Calculated properties

Na2UPu2Se6 (C2/m) by r2SCAN+rVV10 -> cell volume per atom 28.2 Å^3/atom
RhMg2Ca6 (Fm-3m, No. 225) by DFT-r2SCAN -> cell volume per atom 35.0 Å^3/atom
P2NHF4 (P21/c) by r2SCAN+rVV10 -> cell volume per atom 13.7 Å^3/atom; vs experiment: volume = 15.32 Å³/atom (diffraction)
PtNi3O6 (P21/c, No. 14) by r2SCAN+U -> cell volume per atom 9.9 Å^3/atom
BiCaO2At (I4mm, No. 107) by DFT-r2SCAN -> cell volume per atom 22.3 Å^3/atom
K2SrBe2Cl8 (R-3m) by DFT-r2SCAN -> cell volume per atom 24.5 Å^3/atom
SnHgCu2Te2S2 (Fmm2, No. 42) by r2SCAN+rVV10 -> cell volume per atom 25.2 Å^3/atom
ordered Hf0.5Ti0.5Pd2 (C2/m, No. 12) by DFT-r2SCAN -> cell volume per atom 16.0 Å^3/atom
fluorite neptunia by r2SCAN+U -> cell volume per atom 13.4 Å^3/atom; vs experiment: volume = 13.37 Å³/atom (diffraction)
SnGa4In3Ba2 (P-4m2, No. 115) by DFT-r2SCAN -> cell volume per atom 26.6 Å^3/atom
ZnPt6Rh (P4/mmm, No. 123) by DFT-r2SCAN -> cell volume per atom 14.9 Å^3/atom
ScTlGeBr6 (P312, No. 149) by r2SCAN+rVV10 -> cell volume per atom 33.1 Å^3/atom
Co3NiTe8 (R-3m, No. 166) by r2SCAN+rVV10 -> cell volume per atom 23.6 Å^3/atom
MnFe (P4/nmm) by DFT-r2SCAN -> cell volume per atom 13.1 Å^3/atom
Rh6MoMg (P4/mmm, No. 123) by DFT-r2SCAN -> cell volume per atom 14.1 Å^3/atom
GaAgMgLa (F-43m, No. 216) by DFT-r2SCAN -> cell volume per atom 23.0 Å^3/atom
C6H9IO4 (P212121, No. 19) by r2SCAN+rVV10 -> cell volume per atom 9.2 Å^3/atom; vs experiment: volume = 9.51 Å³/atom (120 K, diffraction)
CuPd3 (I4/mmm, No. 139) by DFT-r2SCAN -> cell volume per atom 14.2 Å^3/atom
Mn4CoO8 (C2/m, No. 12) by r2SCAN+U -> cell volume per atom 11.3 Å^3/atom
ordered In0.5Ga0.5F2 (C2/c, No. 15) by DFT-r2SCAN -> cell volume per atom 15.6 Å^3/atom
Cs2Pu3O14Te2 (P-1, No. 2) by DFT-r2SCAN -> cell volume per atom 19.3 Å^3/atom
Na2Ba2B10O19H2 (C2, No. 5) by DFT-r2SCAN -> cell volume per atom 10.2 Å^3/atom; vs experiment: volume = 10.20 Å³/atom (diffraction)
Mg4YCa (F-43m, No. 216) by DFT-r2SCAN -> cell volume per atom 27.0 Å^3/atom
P4O6S4 (I-4c2) by r2SCAN+rVV10 -> cell volume per atom 19.0 Å^3/atom; vs experiment: volume = 19.88 Å³/atom (diffraction)